CaZr2TeO8 [Cmmm], -3% biaxial strain in the (001) plane | HSE06 | mean atomic volume: 12.2 Å³/atom
Al₂AsP [#160] | PET-OMat-S (machine-learned potential) | mean atomic volume: 22.2 Å³/atom
CsBi₂F₇ [#65], uniaxially strained by +1.5% along [001] | PET-MAD-S 1.6 (machine-learned potential) | mean atomic volume: 19.9 Å³/atom
TiNiCuAl [#216], (001)-plane biaxial strain: +1% | vdW-DF-C09 | mean atomic volume: 12.9 Å³/atom
HfTiGe₂O₈ [#82], 4 GPa | vdW-DF3-opt1 | mean atomic volume: 9.7 Å³/atom
SrSnO3 [C2/m] | PBEsol | mean atomic volume: 15.0 Å³/atom; vs observed: SrSnO3 (Pnma): volume = 13.13 Å³/atom (diffraction)
Ag₄Al [#71], 5 GPa | PBEsol | mean atomic volume: 15.7 Å³/atom
LaLiO2 [P63/mmc] | PBEsol | mean atomic volume: 17.5 Å³/atom
In₂Ga₃AlAs₆ [#25] | PET-MAD-S 1.6 (machine-learned potential) | mean atomic volume: 24.6 Å³/atom
Na₂ScSbTe₄ [#10] | MS0 | mean atomic volume: 30.3 Å³/atom
Ge₃Sn₆C [#160] | GFN1-xTB (tight binding) | mean atomic volume: 25.9 Å³/atom
La₂Pd₃NiAl₂ [#156] | PBEsol | mean atomic volume: 19.6 Å³/atom